Simulation summary

PbSi3C2Ge2 (Cm), -0.5% biaxial strain in the (001) plane / RPBE / calculated bandgap energy: 0.00 eV
WMoN$_2$ (P$\bar{6}$m2, No. 187) / optB88-vdW / calculated bandgap energy: 0.00 eV
MnFePtNi (Pmmm, No. 47) / rSCAN / calculated bandgap energy: 0.00 eV
Hf2VSnSe8 (P-3m1) / DFT-r2SCAN / calculated bandgap energy: 0.00 eV
Hf$_3$ZrO$_8$ (P$\bar{4}$m2, No. 115) / HSE06@PBE / calculated bandgap energy: 6.41 eV
Bi4S3Te3 (R3m) / DFT (LDA) / calculated bandgap energy: 0.27 eV; vs experiment: Bi2Te1.5S1.5 (alloy, R-3m): band gap = 0.2 eV (ARPES at 10-80 K)
HfZrO3Te (Pmm2) / PBE0@PBE / calculated bandgap energy: 1.95 eV
AlBN$_2$ (P$\bar{6}$m2, No. 187), at 4 gigapascals / GLLB-SC / calculated bandgap energy: 4.67 eV
WSSe (P$\bar{6}$m2, No. 187) / GFN1-xTB (tight binding) / calculated bandgap energy: 0.96 eV; vs experiment: WSSe (P3m1): optical gap = 1.89 eV (film, 1 layer, 4 K, reflectance contrast and photoluminescence)
A15 V$_3$Co, under biaxial strain of +1.6% in the (001) plane, other dimensions fixed / DFT-PBEsol / calculated bandgap energy: 0.00 eV
La$_2$ScAlO$_6$ (P4/mmm, No. 123), at 4.5 gigapascals / rSCAN / calculated bandgap energy: 3.41 eV
Pb2HfZrO6 (P4/mmm) / DFT-PBEsol / calculated bandgap energy: 2.36 eV
HfTiIr$_2$Si$_4$ (Pm, No. 6), at 3 gigapascals / DFT-PBEsol / calculated bandgap energy: 0.00 eV
Nd$_2$O$_2$Se (P$\bar{3}$m1, No. 164), under biaxial strain of +2% in the (0001) plane, other dimensions fixed / DFT-PBE / calculated bandgap energy: 0.22 eV
InP, -0.75% [110] uniaxial strain / GW (G₀W₀@LDA) / calculated bandgap energy: 1.15 eV; vs experiment: unstrained InP (sphalerite, F-43m): band gap = 1.35 eV (at Γ)
Na$_2$Zn$_2$CSe (P4mm, No. 99) / HSE06@PBE / calculated bandgap energy: 1.20 eV